Computed values

With PET-MAD-S 1.6 (machine-learned potential), we obtain for aluminum gallium phosphide (Al5GaP6) (P31m) (+0.8% biaxial strain in the (0001) plane) an elastic strain energy of 1.521 meV/atom and a mean biaxial stress (tension positive) of 1.477 GPa.
With GGA-PBEsol, we obtain for barium manganese vanadium oxide (Ba2MnVO6) (Pmm2) an electronic DOS in a window of about ±0.2 eV centered on the Fermi energy of 0.213 states/eV per atom, a spin polarization ratio near the Fermi energy of 4.70 % and a maximum atom-resolved spin moment of 2.845 Bohr magnetons.
Calculations on the Pt-Au-Sn compound PtAuSn8 (C222) (+1.2% biaxial strain in the (010) plane) with GGA-PBE (remark: doubtful) yield an electronic DOS in a window of about ±0.2 eV centered on the Fermi energy of 0.446 states/eV per atom.
With EAM (force field), we obtain for the Ni-Fe compound NiFe (P4/nmm) (started as P4/nmm) (remark: doubtful: it relaxed to a cell whose proportions differ from the given one's by over 8%) a volume per atom of 10.7 A^3/atom. Experiment gives NiFe (P4/mmm) a volume of 11.49 Å³/atom (diffraction).